DFT results

- CsI (cesium iodide) (Fm-3m), (001) surface, t_film = 3.8 Å: DFT (r2SCAN) VBM depth below vacuum 5.58 eV [experimental value: CsI (Pm-3m): ionisation energy 6.4 eV (photoemission threshold)]
- (11-20)-oriented Al3Sb2As surface (P3m1), t_film = 8.6 Å: DFT (PBE) VBM depth below vacuum 4.98 eV
- (11-20)-oriented CuYOS surface (R3m), t_film = 5.7 Å: DFT (PBEsol) VBM depth below vacuum 3.89 eV
- (001)-oriented rutile titanium dioxide surface, t_film = 7.4 Å: PW91 VBM depth below vacuum 5.52 eV [experimental value: ionisation energy 7.36 eV (single crystal, (001) face, photoelectron spectroscopy)]
- SnO (tin monoxide) (Pmn21), atomically thin sheet, 4-layer stack: PBEsol+D3(BJ) VBM depth below vacuum 4.85 eV [experimental value: SnO (P4/nmm): ionisation energy 4.65 eV (film, p-type, measured in air, photoelectron spectroscopy in air)]
- PdSeO3 (palladium selenite), neutral O vacancy (3-fold site) in a sheet, 20 atoms/cell: DFT-LDA (remark: doubtful) VBM depth below vacuum 5.96 eV
- 4H-SnS2 (P63mc), sheet, 5 layers: PBE+D3(BJ) (remark: doubtful) VBM depth below vacuum 6.56 eV [experimental value: SnS2 (P-3m1): ionisation energy 6.44 eV (single crystal, 300 K, slight surface contamination, possible band bending, XPS)]
- 2H-WSSe, atomically thin sheet, 3-layer stack: rSCAN (remark: doubtful) VBM depth below vacuum 3.85 eV
- TiS2 (titanium disulfide) (P63/mmc), atomically thin sheet, 2-layer stack: DFT-LDA VBM depth below vacuum 6.61 eV
- Ga2AsBi (R3m), (11-20) surface, 8.4 Å film: revPBE VBM depth below vacuum 4.16 eV
- (110)-oriented alpha-tin surface (Fd-3m), H-terminated 4.6 Å slab: DFT-LDA VBM depth below vacuum 4.92 eV
- (11-20)-oriented Si2CGe surface (R3m), t_film = 3.5 Å: WC VBM depth below vacuum 4.75 eV
- (11-20)-oriented Al2AsSb surface (R3m), t_film = 8.5 Å: DFT (PBEsol) VBM depth below vacuum 4.98 eV
- (11-20)-oriented Hg2STe surface (R3m), t_film = 4.4 Å: DFT (PBEsol) VBM depth below vacuum 5.26 eV
- (001)-oriented LiSrSbS3 surface (P21/c), t_film = 12.1 Å: HSE06@PBE VBM depth below vacuum 5.47 eV
- (010)-oriented Al5InP6 surface (Cm), t_film = 5.9 Å: DFT (PBE) VBM depth below vacuum 5.64 eV